Q: What does HSE06 give for a neutral Mg vacancy (site 1 of 2) in Mg2CdZn4O7 (Cm) (28-atom cell) (remark: doubtful: the cell, or its vacuum, may be too small for this result)?
A: The calculated largest energy gap near the Fermi level is 0.837 eV.

Q: What does HISS give for Ta_{V} in palmierite-type strontium orthovanadate (1 out of 4)?
A: The calculated largest energy gap near the Fermi level is 6.035 eV and the calculated E_LUMO − E_HOMO is 6.035 eV.
Experiment gives undoped Sr3V2O8 (R-3m) an optical gap of 3.75 eV (powder, diffuse reflectance edge).